First-principles data

HfTi$_3$N$_4$(100) in Pm$\bar{3}$m by DFT (r2SCAN) -> surface energy 1.5 J/m2
BeTe(001) in P4$_2$/mnm by DFT (r2SCAN) -> surface energy 0.3 J/m2
KBiCl$_4$ in P$\bar{1}$ by r2SCAN+rVV10 -> formation energy -1.6 eV/atom
Cd$_2$SeS in I$\bar{4}$2d, temperature: 300, grain: 50 by Boltzmann equation in r2SCAN -> mean lattice thermal conductivity at 300 K by the Boltzmann equation in r2SCAN 7.60 W/(m K), lattice thermal conductivity in its worst direction at 300 K by the Boltzmann equation in r2SCAN 7.59 W/(m K), ratio of the best direction's lattice thermal conductivity to the worst's at 300 K by the Boltzmann equation in r2SCAN 1.00, mean width of the phonons, as a share of their frequency, at 300 K by the Boltzmann equation in r2SCAN 2.23 %, share of the lattice thermal conductivity that is tunnelling between modes at 300 K by the Boltzmann equation in r2SCAN 1.71 %, mean lattice thermal conductivity in r2SCAN at 300 K in grains of 50 nm 2.2 W/(m K)
HfRhIr$_2$ in P4/mmm by r2SCAN, with independent particles -> film's extinction coefficient k at 193 nm 2.46, film's refractive index n at 193 nm 1.33, thickness for an optical density of 3 at 193 nm 45 nm
LiGa$_3$As$_2$Se$_2$(001) in P$\bar{4}$m2 by r2SCAN+rVV10 -> ionization energy 4.0 eV
CuAlSi$_2$P$_4$ in I$\bar{4}$2m by HSE06+D3 -> calculated least direct gap 1.26 eV, density 3.14 g/cm³, energy above competing phases 36 meV/atom
Mg2PtGa in F-43m by r2SCAN, from the optical spectrum -> plasma energy of the free electrons 6.91 eV
Na$_6$MgBr$_6$Cl$_2$ in Fm$\bar{3}$m, temperature: 300 by Boltzmann equation in PET-MAD, on a structure that the potential relaxed and DFT didn't -> mean width of the phonons, as a share of their frequency, at 300 K by the Boltzmann equation in a learned potential 8.93 %
Pb$_2$MgWO$_6$ in Pa$\bar{3}$ by DFT (r2SCAN) -> volume 13 Å³/atom; vs measured: Pb2MgWO6 (Pnma): volume 12.90 Å³/atom (diffraction)
AlSeBr in R3m by the Wannier-Mott model (on r2SCAN's masses and permittivity) -> binding energy of the exciton by the Wannier-Mott model 0.143 eV, radius of the exciton by the Wannier-Mott model 11.9 Å
Y$_2$TeS$_2$ in Immm by r2SCAN+rVV10 -> density 4.11 g/cm³, energy above competing phases 15 meV/atom, cohesive energy 5.63 eV/atom